Computed values

Q: What does GGA-PBE give for TiMo2CrB4 (space group Amm2) (-1% biaxial strain in the (100) plane)?
A: The calculated electronic band gap is 0.00 eV.

Task: estimate the MS2 result for GeTi2O6 (space group C2).
Answer: formation enthalpy -2.58 eV atom⁻¹

Task: estimate the PET-OMAD-S (machine-learned potential) result for a freestanding sheet of InS (+1.5% uniaxial strain along a shortest lattice vector).
Answer: lowest zone-centre optic mode frequency (negative when imaginary) 32.95 cm^-1

Q: What does GFN1-xTB (tight binding) give for In2Ga5As7 (space group R3m) (+2% biaxial strain in the (0001) plane)?
A: The volume is 25.1 Å³/atom.

Q: What does GGA-PBE give for ordered Cd0.5Zn0.5SiO3 (space group R3) (+3% uniaxial strain along [1-100], other dimensions held)?
A: The me* is 0.31 m0.

Q: What does PET-OMAD-S (machine-learned potential) give for BaPbZr2O6 (space group P4/mmm) (-1.6% uniaxial strain along [001])?
A: The volume is 14.3 Å³/atom.

Q: What does GGA-PBEsol give for TiRu2Al (space group P4/mmm)?
A: The electronic DOS in a window of about ±0.2 eV centered on the Fermi energy is 0.627 states/eV per atom and the mean magnitude of the group velocity on the Fermi surface is 3.874 10⁵ m/s.

Task: estimate the GGA-PBEsol result for ordered Sn0.125Ge0.875 (space group P3m1).
Answer: elastic constant C44 33.85 GPa

Q: What does SevenNet-l3i5+D3(BJ) (machine-learned potential) give for Hf3N4 (space group Fd-3m)?
A: The K0 is 194 GPa.
Experimentally, Hf3N4 (I-43d) has a bulk modulus of 227 GPa (powder, compression measurements).

Task: estimate the GLLB-SC result for HfZrS4 (space group P-4m2) (remark: doubtful).
Answer: hole effective mass (harmonic mean over directions) 0.615 m0

Q: What does GFN1-xTB (tight binding) give for ordered PbS0.2Se0.8 (space group I4/mmm)?
A: The Voigt–Reuss–Hill shear modulus is 47.26 GPa, the Young's modulus (Voigt–Reuss–Hill average) is 122.4 GPa, the elastic constant C11 is 163.2 GPa, the elastic constant C12 is 126.8 GPa, the elastic constant C13 is 4.46 GPa and the elastic constant C33 is 296.3 GPa.

Q: What does PET-OMat-S (machine-learned potential) give for WP2 (space group C2/m) (-1% biaxial strain in the (100) plane)?
A: The E_strain is 2.951 meV/atom and the avg. in-plane stress (+ = tension) is -3.247 GPa.

Task: estimate the DFT-LDA result for PdNi2Si3 (space group P4mm) (-1% uniaxial strain along [100]).
Answer: lattice parameter c 14.35 Å, density 7.075 g/cm³, ⟨dNN⟩ 2.315 Å, minimum distance from Pd to its nearest neighbors 2.401 Å, longest Pd–neighbour distance in the first coordination sphere 2.760 Å and strain averaged over the two transverse directions 0.483 %

Task: estimate the rVV10 result for TiSnSe4 (space group P2/m).
Answer: electronic density of states at the Fermi level N(EF) 0.323 states/eV per atom

Task: estimate the CHGNet 0.3.0 (machine-learned potential) result for In6WO12 (space group R-3) (+1% uniaxial strain along [11-20]).
Answer: volume 12.8 Å³/atom
Measurements on unstrained In6WO12 (R-3) find a volume of 12.19 Å³/atom (diffraction).

Task: estimate the GGA-PBEsol result for AgCuAl3 (space group P3m1) (-2.4% biaxial strain in the (0001) plane, other dimensions held).
Answer: ⟨dNN⟩ 2.478 Å, minimum distance from Al to its nearest neighbors 2.417 Å and longest Al–neighbour distance in the first coordination sphere 3.178 Å

Q: What does DFT-LDA give for ordered Cd0.25Zn0.75S0.5Se0.5 (space group P3m1) (-3.6% biaxial strain in the (0001) plane) (remark: doubtful: the gap is so narrow that the bands may be inverted)?
A: The me* is 0.08 m0.

Task: estimate the GGA-PBE result for Zn2NBr (space group Pnma).
Answer: me* 0.22 m0

Task: estimate the HSE06@PBE result for SnZnSi2O6 (space group C2/c) (+2.25% biaxial strain in the (100) plane, other dimensions held).
Answer: calculated Eg^dir 4.385 eV

Q: What does Stillinger-Weber (force field) give for ordered Cd0.5Zn0.5S0.5Se0.5 (space group P3m1) (+3.6% uniaxial strain along [0001])?
A: The volume is 24.0 Å³/atom.

Q: What does HSE03 give for Sr2GeMnO6 (space group P-3m1) (remark: not the ground state)?
A: The largest atomic spin magnetic moment is 2.609 μ_B.

Task: estimate the GFN1-xTB (tight binding) result for ordered W0.25Mo0.75S0.75Se1.25 (space group P3m1) (+4.5% shear strain between [0001] and [1-100]) (remark: doubtful: it relaxed to a cell whose proportions differ from the given one's by over 8%).
Answer: calculated electronic band gap 0.04 eV

Q: What does GGA-PBE give for HfTi3O8 (space group Cm)?
A: The hole effective mass (harmonic mean over directions) is 1.463 m0.

Q: What does EDIP (force field) give for moissanite-6H (SiC) (+2.4% biaxial strain in the (11-20) plane)?
A: The volume is 10.7 Å³/atom.
As measured, unstrained SiC (6-layer polytype, P63mc) has a volume of 10.36 Å³/atom (diffraction).

Task: estimate the PBE+D3(BJ) result for ZrSnSe4 (space group P2/m) (-3% biaxial strain in the (100) plane).
Answer: E_strain 15.05 meV/atom and avg. in-plane stress (+ = tension) -3.206 GPa

Task: estimate the r2SCAN+D3(BJ) result for Sc2ReO5 (space group P4/n).
Answer: hole effective mass (harmonic mean over directions) 1.697 m0

Task: estimate the GGA-PBEsol result for Ga4AlAs5 (space group Imm2) (-2.25% uniaxial strain along [100], other dimensions held) (remark: doubtful).
Answer: E_strain 5.104 meV/atom

Q: What does r²SCAN give for Co2OS (space group P-6m2) (at 10 GPa)?
A: The volume is 9.8 Å³/atom.

Task: estimate the DFT-LDA result for PbSiS4 (space group P-4m2).
Answer: elastic constant C33 33.03 GPa, elastic constant C44 10.87 GPa and VRH Poisson's ratio 0.311

Q: What does GGA-PBEsol give for BaSr2Ge3O9 (space group P4/mmm) (+1.5% biaxial strain in the (110) plane)?
A: The volume is 11.6 Å³/atom.

Q: What does vdW-DF-cx give for CrSBr (space group Pmmn) (at 6 GPa)?
A: The largest atomic spin magnetic moment is 2.810 μ_B.
In the lab, CrSBr (orthorhombic FeOCl-type, Pmmn) at ambient pressure shows an ordered moment of 3.09 μB (for Cr, 1.8 K, neutron powder diffraction).

Task: estimate the LDA (VWN) result for ordered CrSe0.5Te0.5 (space group P4mm).
Answer: electronic DOS in a window of about ±0.2 eV centered on the Fermi energy 1.006 states/eV per atom, mean magnitude of the group velocity on the Fermi surface 1.992 10⁵ m/s, degree of spin polarisation around EF 28.35 % and largest atomic spin magnetic moment 0.210 μ_B